Simulation summary

SrSe4 (C2/c)
functional: MS-PBEl
remark: doubtful: it includes the strain energy of another functional's geometry
formation energy: -0.67 eV per atom

MgSn2Pb2S5 (R3m), at 4 GPa
functional: PBEsol
volume: 22.0 Å³ per atom

AlWBa2O6 (Fm-3m)
functional: LDA
volume: 12.0 Å³ per atom

Ta5Zr3Si8 (Pm)
functional: PET-MAD-S 1.6 (machine-learned potential)
shear modulus (Hill average): 106.9 GPa
Young's modulus (Hill average): 267.0 GPa
Poisson's ratio (Hill average): 0.249
longitudinal speed of sound in a polycrystal: 5.899 km/s
transverse speed of sound in a polycrystal: 3.413 km/s
elastic Debye temperature: 448.8 K

BaCaNi2Si2 (P4mm)
functional: MACE-MPA-0 (machine-learned potential)
remark: doubtful: it relaxed to a cell whose proportions differ from the given one's by over 8%
elastic constant C44: 22.08 GPa
Poisson's ratio (Hill average): 0.221
longitudinal speed of sound in a polycrystal: 3.941 km/s
transverse speed of sound in a polycrystal: 2.360 km/s
elastic Debye temperature: 273.7 K

AuCu3-type In3U
functional: PBEsol+SOC
remark: not the ground state
magnetic moment: 0.56 μB per atom

AlRuO3 (R-3)
functional: PBEsol
density of states within about 0.2 eV of the Fermi level: 0.404 states/eV per atom
spin polarisation near the Fermi level: -90.13 %
largest spin moment on one atom: 0.874 μB

Co3ZrTi2 (P4/mmm)
functional: LDA
elastic constant C33: 330.5 GPa
elastic constant C44: 52.55 GPa
Poisson's ratio (Hill average): 0.364
longitudinal speed of sound in a polycrystal: 5.983 km/s
transverse speed of sound in a polycrystal: 2.766 km/s
elastic Debye temperature: 393.7 K

Sn2CuAg2 (I4/mmm)
functional: vdW-DF3-opt1
density of states within about 0.2 eV of the Fermi level: 0.343 states/eV per atom

α-MoNiO4 (C2/m), +0.8% biaxial strain in the (001) plane
functional: r2SCAN
magnetic moment: 0.33 μB per atom

Ge3Pb6C (R3m)
functional: PET-OMAD-S (machine-learned potential)
volume: 30.7 Å³ per atom

Ti2CN (P-3m1), P-3m1 order with 33% unlike pairs
functional: PBEsol
formation energy: -1.23 eV per atom

Ni5Sc (P6/mmm), +4.5% shear strain between [1-100] and [11-20]
functional: PBEsol
mean distance to the nearest neighbour: 2.381 Å
shortest distance from Ni to its first shell of neighbours: 2.293 Å
longest distance from Ni to its first shell of neighbours: 2.387 Å

B19 TiPd (Pmma), +0.5% uniaxial strain along [001]
functional: MACE-MPA-0 (machine-learned potential)
volume: 15.6 Å³ per atom
lab value: unstrained TiPd (Pm-3m): volume = 16.08 Å³/atom (diffraction)

Mo3Ir2NiSi3 (P3m1), on the lattice of Mo3Co2NiSi3
functional: LAK
density of states within about 0.2 eV of the Fermi level: 0.422 states/eV per atom

Mo2NbSiC4 (P3m1), P3m1 order with 30% unlike pairs
functional: PBEsol
density of states within about 0.4 eV of the Fermi level: 0.527 states/eV per atom
energy relative to the P3m1 order with 20% unlike pairs: 16.15 meV/atom

In2Al2P3Sb (R3m), -3% biaxial strain in the (11-20) plane, other dimensions held
functional: r2SCAN
mean distance to the nearest neighbour: 2.423 Å
shortest distance from P to its first shell of neighbours: 2.311 Å
longest distance from P to its first shell of neighbours: 2.515 Å

RuAs4 (C2221)
functional: optB88-vdW
volume: 20.0 Å³ per atom

In2CoFe4 (R-3m)
functional: LDA
volume: 12.8 Å³ per atom

ordered Ga0.5Al0.5As (C2/m)
functional: SG4
volume: 23.2 Å³ per atom

Hg4BaSb2 (C2/m)
functional: r2SCAN
calculated band gap: 0.00 eV

SrCrO4 (Pnma)
functional: SG4
onset of strong absorption (10 per μm): 2.758 eV
reflectance at 589 nm: 19.38 %
refractive index at 589 nm: 2.573
extinction coefficient at 589 nm: 0.000
refractive index at 193 nm: 2.002
extinction coefficient at 193 nm: 1.579
lab value: SrCrO4 (P21/c): refractive index = 2.01

Co5RuWNb (Pmm2)
functional: SG4
volume: 11.9 Å³ per atom

SrMg2NiF8 (P2/m), spins up-up-down
functional: r2SCAN
magnetic moment: 0.06 μB per atom

PdCo7 (P-6m2), +1% biaxial strain in the (10-10) plane
functional: MEAM (force field)
volume: 12.0 Å³ per atom

Ir6CrV (P4/mmm)
functional: PBEsol+DMFT
largest lasting moment of a d shell in the paramagnet: 1.344 μB
largest instantaneous moment of a d shell: 2.397 μB
mass enhancement of the quasiparticles: 1.769

Cu2NiTi (P2_1/m), -1% biaxial strain in the (001) plane
functional: HSE06
calculated band gap: 0.00 eV

C10H6Cl2N2S2 (P-1), at 1 GPa
functional: rVV10
remark: without LO-TO splitting
highest zone-center phonon: 3146 cm⁻¹

Ti4TaAl5 (P4/mmm), -1.6% biaxial strain in the (001) plane
functional: SCAN+rVV10
density of states within about 0.2 eV of the Fermi level: 0.675 states/eV per atom

GeSb2Te4 (I-4m2)
functional: PET-OMAD-S (machine-learned potential)
formation energy: -0.01 eV per atom
lab value: GeSb2Te4 (layered tetradymite-like, R-3m): formation enthalpy = -79.14 kJ/mol (298 K, silver-saturated, extrapolated from 455-505 K, EMF of galvanic cells)

ordered Mo0.25W0.75S0.25Se1.75 (P3m1)
functional: GFN1-xTB (tight binding)
remark: doubtful: it relaxed to a cell whose proportions differ from the given one's by over 8%
volume: 18.7 Å³ per atom

SrAg2GeS3Se (P21)
functional: TPSS
hole mass (harmonic mean over directions): 0.441 m_e